Calculated properties

Q: What does HISS give for ZnPd2Ba6 (P-31m)?
A: The calculated energy gap is 0.00 eV.

Q: What does r²SCAN+SOC give for the Mo5Ta2(10-11) surface (R-3m) (3.8 Å film)?
A: The calculated energy gap is 0.00 eV.

Task: estimate the DFT-HSE06 result for the SnSe(1 1 0) surface (I4/mmm) (9.1 Å film).
Answer: calculated energy gap 0.64 eV
Experiment gives bulk SnSe (orthorhombic (GeS-type, Pnma)) a band gap of 0.89 eV (single crystal, 300 K, optical absorption).

Task: estimate the HISS result for the (11-20) surface of InGaF6 (R-3) (10.3 Å film).
Answer: calculated energy gap 6.83 eV

Task: estimate the DFT-HSE06 result for Hg2ZnMgTe4 (Fmm2).
Answer: calculated energy gap 1.24 eV

Task: estimate the DFT-r2SCAN result for the NiBaO2(1 0 0) surface (Cmcm) (5.6 Å film).
Answer: calculated energy gap 0.82 eV

Q: What does DFT-HSE06 give for Zr5HfC3O2 (Cm)?
A: The calculated energy gap is 0.00 eV.

Q: What does DFT-r2SCAN give for orthorhombic CoLa2O4?
A: The calculated energy gap is 0.00 eV.